Calculated properties

BaLaCuTe3 (Pnma) by HSE => calculated min. direct gap 1.19 eV, calculated E_g^SOC 1.01 eV
BiTaO4 (Pnna) by HSE => calculated min. direct gap 4.57 eV, D_calc 9.04 g/cc, formation energy with respect to competing phases -34 meV atom⁻¹; vs experimental value: BiTaO4 (phase not stated): density = 9.149 g/cm³ (from XRD lattice parameters); BiTaO4 (P-1): band gap = 3.06 eV (powder, UV-vis diffuse reflectance)
LuBiS3 (P2_13) by HSE => calculated min. direct gap 2.90 eV
LiMgBeInTe4 (I-4) by HSE => calculated min. direct gap 2.76 eV, calculated E_g^SOC 2.23 eV
hexagonal Gd2O3 by HSE => calculated min. direct gap 5.87 eV; vs experimental value: Gd2O3 (C2/m): optical gap = 5.1 eV (roughly, at an unstated temperature, by electron energy-loss spectroscopy, on a thinned polycrystal)
CsNO2 (P3_121) by HSE => calculated min. direct gap 4.45 eV, calculated E_g^SOC 4.29 eV
α-SnO (P4/nmm) by r²SCAN => calculated min. direct gap 2.35 eV; vs experimental value: smallest direct gap = 2.5 eV
K2W2O7 (Cmce) by HSE => calculated min. direct gap 5.49 eV
LuUO4 (I41/amd) by HSE => calculated min. direct gap 2.70 eV, D_calc 10.75 g/cc, formation energy with respect to competing phases 40 meV atom⁻¹
Ag2Bi2SeS3 (Imm2) by HSE => calculated min. direct gap 0.51 eV, calculated E_g^SOC 0.00 eV
hexagonal HoGaO3 (P6_3cm) by r²SCANh (remark: 4f levels left out) => calculated min. direct gap 4.59 eV
MgHgO2 (R-3m) by HSE => calculated min. direct gap 3.76 eV, D_calc 7.94 g/cc, formation energy with respect to competing phases 16 meV atom⁻¹